Computed values

Calculations on fergusonite LaNbO$_{4}$ (C2/c) with HSE yield a cell parameter a of 7.402 angstrom, a b-axis lattice constant of 11.57 angstrom, a c of 5.240 angstrom and an interaxial angle β in the conventional cell of 131.8 degrees. In the lab, it shows a = 5.558, b = 11.529, c = 5.201 Å (monoclinic fergusonite, 300 K, I2/a setting, powder XRD, on the paper's own axes).